HSE06@PBE run on hexagonal BiTeCl in P6₃mc, #186, free-standing 2D crystal, 3-layer stack finished: calculated energy band gap = 0.91 eV [lab value: bulk BiTeCl (polar hexagonal layered, P63mc): band gap = 0.7 eV (optical spectroscopy)]